DFT results

Be2SiO4 [R-3] / GGA-PBE / a: 12.575 Å / cell length c: 8.315 Å; vs experiment: a = 12.472, c = 8.253 Å
diamond cubic Si [Fd-3m, no. 227] / OFR2 / a: 5.429 Å; vs experiment: a = 5.43 Å (diamond, 300 K)
Ag2In2GeSe6 [Cc] / DFT-LDA / a: 12.467 Å / unit-cell edge length b: 7.395 Å / cell length c: 12.452 Å / interaxial angle β: 110.23 °; vs experiment: a = 12.692, b = 7.492, c = 12.644 Å (on the paper's own axes)
Ce7Ni3 [P63mc] / rev-vdW-DF2 / a: 9.437 Å / cell length c: 5.930 Å
VOCl [Pmmn] / rev-vdW-DF2 / a: 3.267 Å / unit-cell edge length b: 3.746 Å / cell length c: 7.909 Å; vs experiment: a = 3.295 Å (powder X-ray Rietveld refinement, on the paper's own axes)
D023 Al3Hf / HSE / a: 3.976 Å / cell length c: 17.117 Å; vs experiment: a = 3.988, c = 17.157 Å (diffraction)
delafossite GaCuO2 [R-3m, no. 166] / rev-vdW-DF2 / a: 2.998 Å / cell length c: 17.266 Å; vs experiment: a = 2.98 Å (delafossite)
AlB2-type LuB2 [P6/mmm, no. 191] / r2SCAN+D4 / a: 3.222 Å / cell length c: 3.674 Å; vs experiment: a = 3.246, c = 3.704 Å (hexagonal)
scheelite-type MoSrO4 / HSE / a: 5.421 Å / cell length c: 12.056 Å; vs experiment: a = 5.36, c = 11.94 Å (scheelite)
covellite CuS / vdW-DF-cx / a: 3.763 Å / cell length c: 16.264 Å; vs experiment: a = 3.792, c = 16.34 Å (covellite)
K3SmGa3B12S12I [P6322] / r2SCAN+D3 / a: 12.813 Å / cell length c: 9.278 Å; vs experiment: a = 12.921, c = 9.318 Å (293 K, diffraction)
TiCu2Rb2S4 [P4_2/mcm, no. 132] / GGA-PBEsol / a: 5.522 Å / cell length c: 13.104 Å; vs experiment: a = 5.605, c = 13.154 Å (153 K, diffraction)
YCl3 [C2/m] / GGA-PBEsol / a: 6.874 Å / unit-cell edge length b: 11.884 Å / cell length c: 6.753 Å / interaxial angle β: 109.01 °; vs experiment: a = 6.92, b = 11.94, c = 6.44 Å (diffraction, on the paper's own axes)
dolerophanite (Cu2O5S) / RPBE / a: 9.753 Å / unit-cell edge length b: 6.557 Å / cell length c: 8.222 Å / interaxial angle β: 125.52 °; vs experiment: a = 9.37, b = 6.319, c = 7.639 Å (on the paper's own axes)
In3Gd [Pm-3m, no. 221] / r2SCAN0 / a: 4.626 Å; vs experiment: a = 4.607 Å (single crystal, 295 K, X-ray diffraction)
Fe2VSn [Fm-3m] / HSEsol / a: 6.032 Å; vs experiment: a = 5.959 Å (diffraction)
D022 Al3Nb / HSE / a: 3.825 Å / cell length c: 8.594 Å; vs experiment: a = 3.845, c = 8.601 Å (diffraction)
rock-salt LaN [Fm-3m, no. 225] / vdW-DF3-opt2 / a: 5.276 Å; vs experiment: a = 5.3 Å (NaCl type)
W18O49 [P2/m] / vdW-DF-cx / a: 14.074 Å / unit-cell edge length b: 3.796 Å / cell length c: 17.741 Å / interaxial angle β: 110.58 °; vs experiment: a = 18.334, b = 3.786, c = 14.044 Å (diffraction structure determination, on the paper's own axes)
Tl3AsS4 [Pnma, no. 62] / HSEsol / a: 8.906 Å / unit-cell edge length b: 10.768 Å / cell length c: 9.072 Å; vs experiment: a = 8.894, b = 10.855, c = 9.079 Å (diffraction, on the paper's own axes)
La5Ge3 [P63/mcm] / HSE / a: 9.038 Å / cell length c: 6.954 Å; vs experiment: a = 8.96, c = 6.8 Å (hexagonal)
Mo [Im-3m] / DFT-LDA / a: 3.111 Å; vs experiment: a = 3.15 Å
Mg3SrSiN4 [I4_1/a, no. 88] / AM05 / a: 11.525 Å / cell length c: 13.558 Å; vs experiment: a = 11.495, c = 13.512 Å (293 K, diffraction)
In6S7 [P2_1/m, no. 11] / GGA-PBE / a: 9.255 Å / unit-cell edge length b: 3.946 Å / cell length c: 17.595 Å / interaxial angle β: 102.23 °; vs experiment: a = 9.088 Å (on the paper's own axes)
Ru2Ge3 [P-4c2, no. 116] / B3LYP / a: 5.794 Å / cell length c: 9.446 Å; vs experiment: a = 5.67, c = 9.184 Å (diffraction)
tetragonal InAgSe2 / r2SCAN+D3 / a: 6.125 Å / cell length c: 11.776 Å; vs experiment: a = 6.102, c = 11.69 Å (chalcopyrite, 298 K)
Pt2Si [I4/mmm, no. 139] / SCAN / a: 3.910 Å / cell length c: 5.903 Å; vs experiment: a = 3.933, c = 5.91 Å
Heusler-type Mn3Si / r2SCAN0 / a: 6.241 Å; vs experiment: a = 5.72 Å (cubic AlFe3-type, powder, 300 K, X-ray diffraction)
InO3H3 [R-3, no. 148] / GGA-PBE / a: 11.443 Å / cell length c: 6.937 Å
gamma-Ge3N4 / r²SCAN / a: 8.248 Å; vs experiment: a = 8.213 Å (γ, spinel)
Pb5Ge3O11 [P3, no. 143] / SCAN / a: 10.258 Å / cell length c: 10.699 Å; vs experiment: a = 10.19, c = 10.624 Å (ferroelectric, trigonal P3)
skutterudite CoP3 / AM05 / a: 7.627 Å; vs experiment: a = 7.707 Å (skutterudite, 298 K)